Sc2PtAl4Ge2 (I4/mmm) was studied in r2SCAN, where its ΔHf equals -0.75 eV/atom.
Within HSE06, YAgSSe (P21) is found to have a volume of 23.2 Å3/atom.
Within PBEsol+DMFT, CuPbMg₂O₄ (#25) (using the CdPbMg₂O₄ cell parameters) is found to have a highest long-lived on-site d-electron moment in the paramagnetic (PM) phase of 0.861 μ_B and a max. d-shell μ_inst of 0.946 μ_B.
Within HISS, RuAl₄Ni₅ (#156) (using the RuCo₄Ni₅ cell parameters) is found to have a calculated bandgap energy of 0.00 eV.
PbTe₂ (#140) was studied in r2SCAN, where its bulk modulus B0 equals 41 GPa.
Al3GaBP5 (Cm) (+2% uniaxial strain along [001]) was studied in r2SCAN, where its harmonic average of the effective mass of holes over crystal directions equals 0.303 m_0, its strain energy equals 2.831 meV per atom and its uniaxial normal stress (compression negative) equals 2.508 GPa.
Sr₂PI (#166) (using the Sr₂AsI cell parameters) was studied in WC, where its calculated Eg (direct) equals 1.782 eV.
Within PBEsol, CoCuInSb (#10) is found to have a ΔHf of -0.02 eV/atom.
Experiment gives Xe (P63/mmc) a bulk modulus of 4.3 GPa (hcp, high-pressure phase). Within rVV10, Xe (xenon) (#194) is found to have a bulk modulus B0 of 6 GPa.
Within PBEsol, Lu₂Ge₂O₅ (#164) (using the Sc₂Ge₂O₅ cell parameters) (remark: doubtful) is found to have a conduction-band effective mass of 0.36 m_0.
Experimentally, Sb (R-3m) at ambient pressure has a volume of 30.14 Å³/atom (diffraction). Within PBEsol+SOC, Sb (antimony) (#229) (external pressure of 1 GPa) is found to have a volume of 25.6 Å3/atom.
ordered In₀.₂₅Al₀.₇₅Sb₀.₂₅As₀.₇₅ (#156) was studied in PBEsol, where its elastic stiffness constant C13 equals 32.28 GPa, its elastic stiffness constant C33 equals 128.5 GPa, its elastic stiffness constant C44 equals 24.97 GPa, its Voigt-Reuss-Hill Poisson ratio ν_VRH equals 0.284, its empirically estimated Vickers hardness equals 4.725 GPa and its longitudinal sound speed in the polycrystalline material equals 4.867 km s⁻¹.
CrZn3 (I4/mmm) was studied in r2SCAN, where its net spin moment equals 0.85 μB/atom.
ordered LuTa₀.₅Nb₀.₅N₂O (#6) was studied in r2SCAN, where its calculated bandgap energy equals 2.77 eV.
Within HSE06, ordered Mg₀.₅Zn₀.₅Pd (#225) (remark: doubtful: the k-mesh, or the interpolation on it, may be too coarse) is found to have a mean density of states in a window of roughly ±0.4 eV centred on EF of 0.285 states/eV per atom.
NaZr2Cl6 (P-31m) (on the lattice of NaTi2Cl6) was studied in PBEsol (remark: doubtful: it relaxed to a cell whose proportions differ from the given one's by over 8%), where its mean density of states in a window of roughly ±0.2 eV centred on EF equals 0.885 states/eV per atom.